Calculated properties

With HSE06, we obtain for Ga2SbP (I-42d) a computed electronic band gap of 1.60 eV. With r2SCAN, we obtain for alpha-zirconium tungstate a compression modulus of 100 GPa. In the lab, ZrW2O8 (P213) shows a bulk modulus of 74.5 GPa (alpha, cubic, 300 K, resonant ultrasound). Calculations on Tl6TeO12 (R-3, rhombohedral) with r2SCAN yield a compression modulus of 137 GPa. Calculations on Pd3Tl2Te4 (Fddd, orthorhombic) with HSE06 yield a computed minimum direct band gap of 0.12 eV, a ρ_calc of 7.98 g cm⁻³ and a decomposition energy (negative if stable) of 9 meV atom⁻¹. Calculations on PtGeS (P213, cubic) (carriers: both) with a thermal average over PBEsol's bands (fitted to HSE06's, with spin-orbit coupling) yield a m*h,cond (HSE06 bands) of 0.347 m₀. With r2SCAN, we obtain for wurtzite cadmium selenide (temperature: 300) a LTC in the direction of easiest heat flow at room temperature from the phonon Boltzmann equation at the r2SCAN level of 7.29 W/(m K), a directionally averaged lattice thermal conductivity κl at room temperature for a monoisotopic composition (Peierls–Boltzmann equation, r2SCAN) of 6.84 W/(m K), a four-phonon contribution to the total scattering rate of heat-carrying phonons at room temperature (r2SCAN) of 39 %, a thermal-conductivity-weighted median phonon mean free path at room temperature from r2SCAN BTE calculations of 122.0 nm, a lattice thermal conductivity along the a axis at room temperature from the Boltzmann transport equation with r2SCAN of 6.43 W/(m K) and a lattice thermal cond. κ_latt ∥ b (T = 300 K, r2SCAN, Boltzmann eq.) of 6.43 W/(m K). Experimentally, it has a thermal conductivity of 6.2 W/(m K) (hexagonal, point group 6mm, single crystal, in the basal plane, 293 K). With Boltzmann transport with scattering in proportion to the density of states (r2SCAN's bands fitted to HSE06's, with spin-orbit coupling), we obtain for Li3P (Fm-3m) (temperature: 600, bands: hse06, doping: 21) an n-type Seebeck coefficient S (n = 10²¹ cm⁻³, T = 600 K, τ⁻¹ ∝ DOS) of -32 μV K⁻¹ and a thermopower at 600 K for hole doping of 10²¹ cm⁻³ in the DOS scattering model of 97 μV K⁻¹. With r2SCAN, we obtain for RuTiYO6 (P1, triclinic) a ρ_calc of 4.90 g cm⁻³, a decomposition energy (negative if stable) of 28 meV atom⁻¹ and a cohesive energy per atom of 6.19 eV per atom.